Simulation summary

Crystal  Symmetry  measured  Functional  Remark  Energy of formation [eV/atom]
SnCdSi2O6  C2/c, monoclinic  -  MACE-MPA-0 (machine-learned potential)  -  -2.27
ordered Cd0.4Zn0.6S  R3m, rhombohedral  -  PET-OMat-S (machine-learned potential)  -  -0.72
ScYLa2Be4O10  P1, triclinic  -  DFT (PBEsol)  -  -3.16
Ti2PbBaO6  Pmm2, orthorhombic  -  MACE-MPA-0 (machine-learned potential)  -  -2.85
Sn2AgLi2  I41/amd, tetragonal  -  DFT (PBEsol)  -  -0.35
SnSi  I-4m2  -  RPBE  doubtful: it includes the strain energy of another functional's geometry  0.43
AlIn2Y2N5  Imm2, orthorhombic  -  DFT-LDA  doubtful: it includes the strain energy of another functional's geometry  -1.05
Ga3Al3As4P2  Cm, monoclinic  -  WC  -  -0.42
TlGaSSe  P3m1  -  DFT-LDA  -  -0.38
WVSi4  Cmmm, orthorhombic  -  DFT (PBE)  doubtful: it includes the strain energy of another functional's geometry  -0.38
Cu3Au-type Au3Pd  -  Au3Pd (alloy, Fm-3m): formation enthalpy -32 kJ/mol (298 K, direct reaction calorimetry)  PET-OMAD-S (machine-learned potential)  -  -0.08
NiCoP2  Pmma, orthorhombic  -  DFT (PBEsol)  -  -0.54